DFT results

DFT-HSE06 gives a (102̄) slab of CuZn₂IrO₆ (space group P2₁/c) (half a plane of Cu termination above O, from the bulk band edges) an EA of 5.39 eV.
DFT-r2SCAN predicts that the (100) surface of W3TeO12 (space group P1) (ending in 2 O over O and WTe, from the bulk band edges) has an EA of 7.24 eV.
DFT-HSE06 predicts that a (001) slab of MgScRhO₄ (space group Imma) (half a plane of Mg termination above Rh₂O₄, from the bulk band edges) has an EA of 1.95 eV.
In experiments on NaBr (Fm-3m), the electron affinity is 0.4 eV (experimental parameter quoted from the review by Poole et al.). DFT-HSE06 gives a (210) slab of rocksalt sodium bromide (space group Fm3̄m) (NaBr termination above NaBr, from the bulk band edges) an EA of 1.59 eV.
DFT-r2SCAN gives a (101̄4) slab of BeB₁₂C₂ (space group R3̄m) (half a plane of Be termination above 3 B, from the bulk band edges) an EA of 4.96 eV.
DFT-r2SCAN gives a (11̄0) slab of AuSc₃O₆ (space group P1̄) (half a plane of O termination above O, from the bulk band edges) an EA of 4.94 eV.
r2SCAN+rVV10 gives a (0001) slab of WMo₃Se₄S₄ (space group P3m1) (S termination above Mo, S and S, from the bulk band edges) an EA of 4.72 eV.
DFT-HSE06 predicts that the (31-2) surface of Tb4N2Se3 (space group C2/m) (ending in N over Tb4Se3, from the bulk band edges) (remark: 4f levels left out) has an EA of 2.86 eV.
DFT-HSE06 predicts that the (100) surface of Sr2CeO4 (space group Pbam) (ending in O over O and Sr, from the bulk band edges) has an EA of 1.97 eV.
DFT-HSE06 predicts that a (100) slab of Ba₂NdRuO₆ (space group C2/m) (2 O termination above NdRu, from the bulk band edges) (remark: 4f levels left out) has an EA of 3.15 eV.
DFT-HSE06 gives the (001) surface of VMoO5 (space group P4/n) (ending in O over V and 4 O, from the bulk band edges) an EA of 5.45 eV.
DFT-r2SCAN predicts that a (001) slab of chekhovichite (Bi₂Te₂O₅(TeO₃)₂) (O termination above half a plane of Te₄O₂ and O, from the bulk band edges) has an EA of 2.22 eV.